Computed values

With DFT (PBEsol), we obtain for Ca2MgTe3 (P-3m1) (remark: without LO-TO splitting) a highest zone-center phonon frequency of 244 cm-1. Calculations on Ba2Sn3O8 (C2/m) (ε_biax = -1.5% in the (001) plane) with r2SCAN meta-GGA (remark: without LO-TO splitting) yield a highest zone-center phonon frequency of 622 cm-1. Calculations on Ba3SiO5 (I4/mcm) with r2SCAN+D3(BJ) (remark: without LO-TO splitting) yield a highest zone-center phonon frequency of 904 cm-1. Calculations on CaZnSi2N4 (I-4) with DFT (PBEsol) (remark: without LO-TO splitting) yield a highest zone-center phonon frequency of 886 cm-1. With r2SCAN meta-GGA, we obtain for Sc4TiVCo6 (C2/m) (remark: doubtful; without LO-TO splitting) a highest zone-center phonon frequency of 305 cm-1. Calculations on Na3H2F (Immm) (at a pressure of 1.5 GPa) with HSE06 hybrid DFT (remark: without LO-TO splitting) yield a highest zone-center phonon frequency of 891 cm-1. Calculations on SO3 (P2_1/c) (ε_biax = +0.75% in the (001) plane) with r2SCAN+D3(BJ) (remark: without LO-TO splitting) yield a highest zone-center phonon frequency of 1526 cm-1. Calculations on ordered Ba0.75Ca0.25 (P-6m2) with r2SCAN meta-GGA (remark: without LO-TO splitting) yield a highest zone-center phonon frequency of 110 cm-1. With DFT (PBEsol), we obtain for AlN (R3m) (remark: without LO-TO splitting) a highest zone-center phonon frequency of 845 cm-1. Experiment gives AlN (F-43m) a highest zone-centre phonon of 646 cm⁻¹ (film, infrared spectroscopic ellipsometry). Calculations on Ba2Cu2Cd2S5 (C2/m) (+2% strain applied along the [001] axis) with DFT (PBEsol) (remark: without LO-TO splitting) yield a highest zone-center phonon frequency of 295 cm-1. With r2SCAN meta-GGA, we obtain for LiZnGe (F-43m) (remark: without LO-TO splitting) a highest zone-center phonon frequency of 448 cm-1. Calculations on Y2Ga2AlN5 (R-3m) (lattice parameters set to Y2Sc2AlN5 values) with PET-OMat-S (machine-learned potential) (remark: without LO-TO splitting) yield a highest zone-center phonon frequency of 607 cm-1. Calculations on ReFeB2 (Amm2) (lattice parameters set to MnFeB2 values) with DFT (PBEsol) (remark: without LO-TO splitting) yield a highest zone-center phonon frequency of 862 cm-1. With r2SCAN meta-GGA, we obtain for HfTiNbN3 (I4mm) (at a pressure of 3 GPa) (remark: without LO-TO splitting) a highest zone-center phonon frequency of 664 cm-1. With CHGNet 0.3.0 (machine-learned potential), we obtain for Rb2AsAgCl6 (Fm-3m) (lattice parameters set to Rb2ScAgCl6 values) (remark: without LO-TO splitting) a highest zone-center phonon frequency of 271 cm-1. Calculations on MgPbCdSnTe4 (P2/m) with r2SCAN meta-GGA (remark: without LO-TO splitting) yield a highest zone-center phonon frequency of 172 cm-1.